Calculated properties

K2Si2O5·3H2O (R32) by r2SCAN+rVV10 → ΔH_f -1.9 eV/atom
Sr2RhO5 (Pnma) by r²SCAN → shear modulus G 53 GPa, E-modulus 134 GPa
Sr3VO6 (Cmc21) by r²SCAN → atomic volume 17 Å³/atom
Al2SiO5 (Pbam) by r²SCAN → atomic volume 9 Å³/atom; vs measured: Al2SiO5 (P-1): volume 9.14 Å³/atom (diffraction)
Mg2HgCdTe4 (Pmn21) by HSE → computed electronic band gap 1.9 eV
GeTeSe (I41/acd) by r2SCAN+rVV10 → computed minimum direct band gap 0.88 eV
La2Co2GeSi (P4mm) by r²SCAN → magnetic moment 0.0 μB per atom
Mn3CrO2F4 (Ibca) by r2SCAN+U → magnetic moment 0.1 μB per atom